DFT results

| Crystal | Symmetry | Case | Method | Remark | Result | observed |
|---|---|---|---|---|---|---|
| tetragonal lanthanum iron cobalt boride LaFeCoB₂ | No. 119 | (100) slab, 5.4 Å slab | vdW-DF-C09 | - | density of states within about 0.2 eV of the Fermi energy 0.828 states/eV per atom | - |
| Au2ZnAt4 | I-42m | (101) surface, 17.1 Å film | r²SCAN | - | computed min. direct gap 1.045 eV | - |
| tetragonal intermetallic Ag₃Cu₇ | No. 99 | - | MACE-MPA-0 (machine-learned potential) | - | volume per atom 13.9 Å³ per atom | - |
| Si7C3 | Cm | Bi substituting for Si (site 4 of 7), 1 in 21 | r²SCAN | - | a 11.25 Å; unit-cell parameter b 3.425 Å; cell parameter along the c axis 8.583 Å; mean distance between the dopant and its 2 nearest neighbours 2.491 Å; relative change in volume per atom 4.070 % | - |
| orthorhombic niobium germanide Nb₅Ge | No. 65 | (010) slab, 20.3 Å slab | r²SCAN | - | mean NN distance 2.790 Å; geometric slab thickness excluding atomic radii 17.99 Å; closest atom–atom distance 2.752 Å | - |
| trigonal potassium lead iridium hydride KPbIrH₆ | No. 156 | - | GGA-PBEsol | - | enthalpy of formation -0.18 eV/atom | - |
| monoclinic intermetallic Zr₃FeCu | No. 12 | (100) slab, 7.8 Å slab | HSE03 | - | computed bandgap 0.00 eV | - |
| cubic intermetallic RhInBi | No. 216 | - | GGA-PBEsol | - | wavenumber of the lowest-lying optical phonon at the Brillouin zone centre (negative if imaginary) 117.1 cm^-1 | - |
| orthorhombic intermetallic TaNb₂Ru₅ | No. 55 | - | r²SCAN | - | volume per atom 15.2 Å³ per atom | - |
| Zr3S4Se2 | P-3m1 | V substituting for Zr (next to 6 S), 8.33% V | r2SCAN+D3(BJ) | doubtful | cell parameter along the c axis 17.81 Å | - |
| Sb2Se3 | P21/m | (010) surface, 6.0 Å film | HISS | - | E_vac − E_VBM 6.42 eV | Sb2Se3 (orthorhombic, Pbnm setting, Pnma): ionisation energy = 5.13 eV ((100) face, XPS valence band edge and secondary electron cut-off) |
| monoclinic gallium aluminum phosphide Ga₅Al₃P₈ | No. 8 | neutral Ga vacancy defect (site 1 of 5), 32-atom supercell, referenced to the pure elements | r2SCAN+D3(BJ) | - | formation enthalpy 4.79 eV | - |
| monoclinic rubidium tetrachloroaurate | No. 15 | Cd-for-Au substitution, 1 of 6 replaced | r²SCAN | - | computed max. energy gap near EF 1.711 eV; computed HOMO-LUMO gap 0.387 eV | undoped RbAuCl4 (layered ABX4 type, monoclinic, C2/c): optical gap = 2.37 eV (powder absorption spectroscopy) |
| orthorhombic Ag₂CdGeS₄ | No. 33 | Sn-for-Ge substitution, 1 of 4 replaced | HSE | - | computed max. energy gap near EF 1.904 eV; computed HOMO-LUMO gap 1.904 eV | undoped Ag2CdGeS4 (Pna21): band gap = 2.32 eV (UV/vis/NIR diffuse reflectance) |
| B2 iron monosilicide | - | Au-for-Fe substitution, 1 of 16 replaced | r²SCAN | doubtful | a 2.767 Å; mean distance between the dopant and its 8 nearest neighbours 2.535 Å; relative change in volume per atom 4.438 % | - |
| Co2Ga3 | P-3m1 | Hg substituting for Ga (11-fold site), 16.7% Hg | r²SCAN | - | a 4.009 Å; cell parameter along the c axis 5.048 Å; mean distance between the dopant and its 11 nearest neighbours 2.803 Å; relative change in volume per atom 5.149 % | - |
| triclinic intermetallic V₃W₃Mo | No. 2 | Fe-for-Mo substitution, 1 of 4 replaced | r²SCAN | - | ΔE_sub 0.80 eV | - |
| orthorhombic barium copper telluride BaCu₂Te₂ | No. 62 | (010) slab, 6.6 Å slab | BEEF-vdW | - | electron affinity 3.23 eV | - |
| Sr2CdTeO6 | C2/m | - | RS-DDH+SOC | - | computed max. energy gap near EF 4.268 eV; computed HOMO-LUMO gap 4.268 eV | Sr2CdTeO6 (P21/c): band gap = 3.8 eV (powder, diffuse reflectance) |
| orthorhombic intermetallic La₄Ir₃Cu | No. 25 | neutral Ir vacancy defect (site 2 of 3), periodic cell with 32 atoms | r²SCAN | - | avg. 1NN radial relaxation around the defect (+ outward, − inward) 0.058 Å; displacement d_max of the most displaced host atom 0.129 Å | - |
| orthorhombic magnesium niobium sulfide MgNb₂S₄ | No. 58 | (100) slab, 8.6 Å slab | GGA-PBEsol | - | surface energy σ 1.63 J/m^2 | - |
| monoclinic thallium rhenium bromide Tl₂ReBr₆ | No. 12 | Te-for-Br substitution (site 1 of 2), 1 of 24 replaced | LDA | not the ground state; doubtful: it includes the strain energy of another functional's geometry | ΔE_sub 1.79 eV | - |
| cubic calcium pyrotantalate | No. 227 | Se-for-O substitution (next to 2 Ta), 1 of 28 replaced | r²SCAN | - | ΔE_sub 6.09 eV | - |
| Sc2C3N6 | R32 | - | GGA-PBEsol | - | orientationally averaged electronic relative permittivity εr,∞ 4.774; orientationally averaged refractive index in the long-wavelength limit 2.185; double refraction (ne − no) 0.854 | - |
| tetragonal intermetallic Sc₃Ru₂Cu | No. 123 | (110) slab, 6.8 Å slab | r2SCAN-L | doubtful | density of states within about 0.2 eV of the Fermi energy 0.889 states/eV per atom | - |
| hexagonal intermetallic Rh₂Al₅ | No. 194 | Ti-for-Rh substitution (12-fold site), 1 of 8 replaced | WC | doubtful: it includes the strain energy of another functional's geometry | ΔE_sub 2.68 eV | - |
| Ti3Sb | I4/mcm | (101) surface, 9.3 Å film | LDA | - | work function φ 3.77 eV | - |
| magnesium mercury sulfide MgHgS₂ | - | thin (010)-oriented layer, approximately 9 Å thick, indexed in the ordered unit cell, with Cd on the outermost Hg sites | HSE | - | computed bandgap 2.36 eV | - |
| trigonal mercury zinc selenide HgZn₃Se₄ | No. 156 | - | Stillinger-Weber (force field) | - | arithmetic mean of the Voigt and Reuss shear moduli 25.21 GPa; Hill Young's modulus EH 66.55 GPa; c11 104.3 GPa; c12 47.43 GPa; c13 40.06 GPa; c33 92.72 GPa | - |
| cubic magnesium hafnium tin oxide Mg₄HfSnO₈ | No. 216 | Sb-for-Sn substitution, 1 of 4 replaced | MS-PBEl | doubtful: it includes the strain energy of another functional's geometry | ΔE_sub 1.44 eV | - |
| VRh3Ga2 | P4/mmm | - | GGA-PBEsol | - | computed bandgap 0.00 eV | - |
| monoclinic chromium diarsenide | No. 12 | (100) slab, 7.6 Å slab | GGA-PBEsol | - | density of states within about 0.2 eV of the Fermi energy 0.505 states/eV per atom; degree of spin polarisation around EF -0.41 %; largest local magnetic moment (spin contribution) 1.371 μB | - |